Relaxed structures from a DFT study of C on Zn's site in ZnTe (F-43m); neutral

They can include metastable forms, forms that only their symmetry keeps from distorting, and reference structures, such as a clean host or a free molecule. Many lattices were held, and may come from another functional.

A supercell with the defect (1 C, 32 Te and 31 Zn atoms), relaxed in r2SCAN:
64
Lattice="0 12.228 0 -12.228 0 0 0 0 12.228" pbc="T T T"
Zn -3.021 3.017 0
Zn -6.114 6.111 0.001
Zn 0.001 6.111 0.001
Zn -9.208 9.204 0
Zn -6.114 12.225 0.001
C -0.001 12.225 -0.001
Te -10.805 1.422 1.424
Te -1.427 10.801 1.423
Te -4.586 1.525 1.527
Te -7.661 4.565 1.521
Te -1.528 4.582 1.526
Te -10.701 7.641 1.527
Te -4.569 7.658 1.521
Te -7.645 10.699 1.527
Zn -3.022 0 3.021
Zn -0.002 3.019 3.02
Zn 0.001 9.207 3.019
Zn -9.209 12.225 3.021
Zn -6.118 3.055 3.057
Zn -9.17 6.108 3.057
Zn -3.056 6.117 3.057
Zn -6.11 9.17 3.056
Te -7.66 1.519 4.568
Te -1.527 1.525 4.584
Te -10.706 4.566 4.567
Te -4.584 4.583 4.585
Te -7.643 7.641 4.585
Te -1.52 7.658 4.567
Te -10.701 10.699 4.585
Te -4.568 10.704 4.568
Zn -9.17 3.055 6.109
Zn -3.056 3.055 6.118
Zn -12.227 6.112 6.114
Zn -6.113 6.113 6.115
Zn -9.171 9.17 6.118
Zn -3.055 9.17 6.109
Zn -6.114 12.225 6.114
Zn 0.001 12.227 6.114
Te -10.701 1.526 7.643
Te -7.643 4.583 7.643
Te -4.584 7.642 7.643
Te -1.527 10.7 7.643
Te -4.569 1.52 7.659
Te -1.521 4.566 7.659
Te -10.707 7.658 7.66
Te -7.66 10.705 7.66
Zn -9.209 -0.001 9.207
Zn -12.226 3.019 9.207
Zn -6.11 3.055 9.171
Zn -9.171 6.116 9.172
Zn -3.056 6.108 9.171
Zn -6.118 9.17 9.172
Zn -0.001 9.206 9.206
Zn -3.023 12.225 9.206
Te -7.643 1.524 10.7
Te -10.701 4.583 10.701
Te -4.568 4.566 10.706
Te -1.526 7.64 10.7
Te -7.659 7.657 10.707
Te -4.585 10.699 10.701
Te -1.425 1.422 10.802
Te -10.804 10.801 10.803
Zn -9.208 3.016 12.225
Zn -3.022 9.203 12.225

A supercell with the defect (1 C, 108 Te and 107 Zn atoms), relaxed in r2SCAN:
216
Lattice="0 18.342 0 -18.342 0 0 0 0 18.342" pbc="T T T"
Zn -12.227 0 0
Zn -6.115 0 0
C 0 0 0
Zn -3.017 3.017 0.003
Zn -9.171 3.056 0
Zn -12.245 6.097 0.007
Zn 0 6.115 0
Zn -15.286 9.171 0
Zn -9.171 9.171 0
Zn -3.056 9.171 0
Zn -6.097 12.245 0.007
Zn 0 12.227 0
Zn -15.325 15.325 0.003
Zn -9.171 15.286 0
Te -16.919 1.423 1.422
Te -1.423 16.919 1.422
Te -10.7 1.529 1.529
Te -4.584 1.526 1.526
Te -13.784 4.558 1.524
Te -7.639 4.584 1.526
Te -1.526 4.584 1.526
Te -16.813 7.642 1.529
Te -10.706 7.636 1.525
Te -4.584 7.64 1.526
Te -13.758 10.702 1.526
Te -7.636 10.706 1.525
Te -1.529 10.7 1.529
Te -16.816 13.758 1.526
Te -10.702 13.758 1.526
Te -4.558 13.784 1.524
Te -13.758 16.816 1.526
Te -7.642 16.813 1.529
Zn -3.017 0.002 3.017
Zn -0.003 3.017 3.017
Zn -18.34 15.325 3.017
Zn -15.325 18.339 3.017
Zn -9.171 0 3.056
Zn -12.234 3.055 3.056
Zn -6.113 3.056 3.056
Zn -15.287 6.108 3.056
Zn -9.171 6.113 3.055
Zn -3.056 6.113 3.056
Zn -12.229 9.171 3.055
Zn -6.113 9.171 3.055
Zn 0 9.171 3.056
Zn -15.286 12.229 3.056
Zn -9.171 12.228 3.055
Zn -3.056 12.234 3.056
Zn -12.229 15.286 3.056
Zn -6.108 15.286 3.056
Te -13.784 1.524 4.558
Te -7.639 1.527 4.584
Te -1.526 1.526 4.583
Te -16.818 4.558 4.558
Te -10.702 4.583 4.582
Te -4.584 4.585 4.584
Te -13.759 7.64 4.582
Te -7.642 7.642 4.584
Te -1.526 7.64 4.584
Te -16.815 10.702 4.584
Te -10.7 10.7 4.584
Te -4.582 10.702 4.582
Te -13.757 13.758 4.584
Te -7.64 13.76 4.582
Te -1.524 13.784 4.558
Te -16.816 16.816 4.583
Te -10.702 16.816 4.584
Te -4.558 16.818 4.558
Zn -12.245 0.006 6.097
Zn 0 0 6.115
Zn -15.287 3.055 6.108
Zn -9.171 3.054 6.113
Zn -3.056 3.056 6.113
Zn -18.336 6.097 6.097
Zn -12.229 6.113 6.113
Zn -6.113 6.113 6.113
Zn -15.288 9.171 6.113
Zn -9.171 9.171 6.114
Zn -3.055 9.171 6.113
Zn -12.229 12.229 6.113
Zn -6.113 12.229 6.113
Zn -0.006 12.245 6.097
Zn -15.286 15.286 6.113
Zn -9.171 15.287 6.113
Zn -3.056 15.286 6.108
Zn -6.097 18.335 6.097
Te -16.813 1.529 7.642
Te -10.706 1.525 7.636
Te -4.584 1.527 7.639
Te -13.759 4.583 7.64
Te -7.642 4.584 7.642
Te -1.526 4.584 7.639
Te -16.817 7.636 7.636
Te -10.7 7.642 7.642
Te -4.584 7.642 7.642
Te -13.758 10.7 7.642
Te -7.642 10.7 7.642
Te -1.525 10.706 7.636
Te -16.815 13.758 7.639
Te -10.7 13.758 7.642
Te -4.582 13.76 7.64
Te -13.758 16.816 7.639
Te -7.636 16.817 7.636
Te -1.529 16.813 7.642
Zn -15.286 0 9.171
Zn -9.171 0 9.171
Zn -3.056 0 9.171
Zn -12.229 3.054 9.171
Zn -6.113 3.054 9.171
Zn 0 3.056 9.171
Zn -15.288 6.113 9.171
Zn -9.171 6.113 9.171
Zn -3.055 6.113 9.171
Zn -12.229 9.171 9.171
Zn -6.114 9.171 9.171
Zn 0 9.171 9.171
Zn -15.288 12.228 9.171
Zn -9.171 12.228 9.171
Zn -3.055 12.228 9.171
Zn -12.229 15.287 9.171
Zn -6.113 15.287 9.171
Zn 0 15.286 9.171
Te -13.758 1.527 10.702
Te -7.636 1.525 10.706
Te -1.529 1.529 10.7
Te -16.815 4.584 10.702
Te -10.7 4.584 10.7
Te -4.582 4.583 10.702
Te -13.758 7.642 10.7
Te -7.642 7.642 10.7
Te -1.525 7.636 10.706
Te -16.817 10.706 10.706
Te -10.7 10.7 10.7
Te -4.584 10.7 10.7
Te -13.759 13.76 10.702
Te -7.642 13.758 10.7
Te -1.526 13.758 10.702
Te -16.813 16.813 10.7
Te -10.706 16.817 10.706
Te -4.584 16.816 10.702
Zn -6.097 0.006 12.245
Zn 0 0 12.227
Zn -15.286 3.056 12.229
Zn -9.171 3.054 12.229
Zn -3.056 3.055 12.234
Zn -12.229 6.113 12.229
Zn -6.113 6.113 12.229
Zn -0.006 6.097 12.245
Zn -15.288 9.171 12.229
Zn -9.171 9.171 12.229
Zn -3.055 9.171 12.229
Zn -18.336 12.245 12.245
Zn -12.229 12.229 12.229
Zn -6.113 12.229 12.229
Zn -15.287 15.286 12.234
Zn -9.171 15.287 12.229
Zn -3.056 15.286 12.229
Zn -12.245 18.335 12.245
Te -16.816 1.526 13.758
Te -10.702 1.527 13.758
Te -4.558 1.524 13.784
Te -13.757 4.585 13.757
Te -7.64 4.583 13.759
Te -1.524 4.558 13.784
Te -16.815 7.64 13.758
Te -10.7 7.642 13.758
Te -4.582 7.64 13.759
Te -13.759 10.702 13.759
Te -7.642 10.7 13.758
Te -1.526 10.702 13.758
Te -16.818 13.784 13.784
Te -10.702 13.76 13.759
Te -4.584 13.758 13.757
Te -13.784 16.818 13.784
Te -7.639 16.816 13.758
Te -1.526 16.816 13.758
Zn -15.325 0.002 15.325
Zn -9.171 0 15.286
Zn -18.34 3.017 15.325
Zn -12.229 3.056 15.286
Zn -6.108 3.055 15.287
Zn -15.286 6.113 15.286
Zn -9.171 6.113 15.288
Zn -3.056 6.108 15.287
Zn -12.229 9.171 15.288
Zn -6.113 9.171 15.288
Zn 0 9.171 15.286
Zn -15.287 12.234 15.287
Zn -9.171 12.228 15.288
Zn -3.056 12.229 15.286
Zn -12.234 15.286 15.287
Zn -6.113 15.286 15.286
Zn -0.003 15.325 15.325
Zn -3.017 18.339 15.325
Te -13.758 1.526 16.816
Te -7.642 1.529 16.813
Te -16.816 4.584 16.816
Te -10.702 4.584 16.815
Te -4.558 4.558 16.818
Te -13.758 7.64 16.815
Te -7.636 7.636 16.817
Te -1.529 7.642 16.813
Te -16.813 10.7 16.813
Te -10.706 10.706 16.817
Te -4.584 10.702 16.815
Te -13.784 13.784 16.818
Te -7.639 13.758 16.815
Te -1.526 13.758 16.816
Te -10.7 16.813 16.813
Te -4.584 16.816 16.816
Te -1.423 1.423 16.919
Te -16.919 16.919 16.919
Zn -15.325 3.017 18.34
Zn -6.097 6.097 18.336
Zn -12.245 12.245 18.336
Zn -3.017 15.325 18.34

A supercell with the defect (1 C, 32 Te and 31 Zn atoms), relaxed in HSE06 with r2SCAN's correction to the forces for the k-mesh:
64
Lattice="0 12.2754 0 -12.2754 0 0 0 0 12.2754" pbc="T T T"
C -0.001 -0.001 0.001
Zn -9.251 3.024 0
Zn -3.03 3.025 0.004
Zn -6.139 6.136 0.002
Zn -0.002 6.135 0.001
Zn -9.25 9.246 0.005
Zn -6.14 12.273 0.001
Te -10.862 1.413 1.412
Te -1.409 10.866 1.408
Te -4.601 1.534 1.531
Te -7.691 4.584 1.523
Te -1.532 4.604 1.531
Te -10.742 7.674 1.53
Te -4.582 7.694 1.523
Te -7.672 10.744 1.531
Zn -3.028 0.001 3.027
Zn -0.005 3.026 3.029
Zn 0.001 9.248 3.028
Zn -9.25 12.271 3.029
Zn -6.146 3.067 3.07
Zn -9.209 6.13 3.069
Zn -3.071 6.143 3.07
Zn -6.134 9.205 3.07
Te -7.69 1.526 4.582
Te -1.532 1.534 4.601
Te -10.749 4.585 4.581
Te -4.602 4.604 4.601
Te -7.672 7.675 4.6
Te -1.523 7.694 4.58
Te -10.742 10.744 4.601
Te -4.581 10.752 4.58
Zn -9.209 3.066 6.133
Zn -3.071 3.067 6.145
Zn -6.141 6.136 6.139
Zn -0.003 6.136 6.138
Zn -9.21 9.206 6.146
Zn -3.07 9.205 6.133
Zn -6.139 12.272 6.139
Zn -0.002 12.274 6.139
Te -10.742 1.534 7.672
Te -4.582 1.526 7.69
Te -7.673 4.604 7.672
Te -1.524 4.584 7.69
Te -10.75 7.693 7.69
Te -4.601 7.675 7.671
Te -1.531 10.744 7.671
Te -7.692 10.752 7.691
Zn -6.134 3.066 9.209
Zn -9.21 6.142 9.21
Zn -3.071 6.13 9.208
Zn -6.146 9.206 9.209
Zn -0.005 9.247 9.25
Zn -3.029 12.271 9.25
Zn -9.251 0 9.251
Zn -0.001 3.025 9.25
Te -7.672 1.533 10.742
Te -10.742 4.603 10.742
Te -4.582 4.584 10.748
Te -7.691 7.693 10.749
Te -1.532 7.674 10.741
Te -4.601 10.744 10.741
Te -1.412 1.414 10.862
Te -10.862 10.863 10.862
Zn -3.028 9.247 12.274

A supercell with the defect (1 C, 32 Te and 31 Zn atoms), relaxed in PBEsol with r2SCAN's correction to the forces for the k-mesh:
64
Lattice="0 12.1413 0 -12.1413 0 0 0 0 12.1413" pbc="T T T"
Zn -9.148 2.993 0.002
Zn -2.997 2.993 0.001
Zn -6.073 6.069 0.002
Zn -0.002 6.069 0.002
Zn -9.148 9.144 0.001
Zn -2.997 9.144 0.002
Zn -6.073 12.139 0.002
C -0.002 12.139 0.002
Te -10.737 1.404 1.4
Te -1.4 10.741 1.4
Te -4.55 1.518 1.514
Te -7.606 4.535 1.507
Te -1.514 4.554 1.514
Te -10.624 7.591 1.514
Te -4.531 7.61 1.507
Te -7.588 10.627 1.514
Zn -6.078 3.033 3.036
Zn -0.001 2.993 2.997
Zn -9.109 6.064 3.036
Zn -3.036 6.074 3.036
Zn -6.067 9.105 3.036
Zn -0.002 9.144 2.997
Zn -9.148 12.14 2.997
Zn -2.997 12.139 2.997
Te -7.606 1.511 4.531
Te -1.514 1.518 4.55
Te -10.631 4.535 4.531
Te -1.507 7.61 4.531
Te -10.624 10.627 4.55
Te -4.531 10.635 4.531
Te -4.55 4.554 4.55
Te -7.587 7.591 4.55
Zn -9.109 3.033 6.067
Zn -3.036 3.033 6.078
Zn -6.073 6.069 6.073
Zn -0.002 6.069 6.073
Zn -9.109 9.105 6.078
Zn -3.036 9.105 6.067
Zn -6.073 12.139 6.073
Zn -0.002 12.139 6.073
Te -10.624 1.518 7.588
Te -4.531 1.511 7.606
Te -1.507 4.535 7.606
Te -7.587 4.554 7.587
Te -10.631 7.61 7.606
Te -4.55 7.591 7.587
Te -7.606 10.635 7.606
Te -1.514 10.627 7.588
Zn -6.067 3.033 9.109
Zn -0.002 2.993 9.148
Zn -9.109 6.074 9.109
Zn -3.036 6.064 9.109
Zn -6.078 9.105 9.109
Zn -0.001 9.144 9.148
Zn -9.148 12.139 9.148
Zn -2.997 12.14 9.148
Te -7.588 1.518 10.624
Te -4.531 4.535 10.631
Te -10.624 4.554 10.624
Te -7.606 7.61 10.631
Te -1.514 7.591 10.624
Te -4.55 10.627 10.624
Te -1.4 1.404 10.737
Te -10.737 10.741 10.737
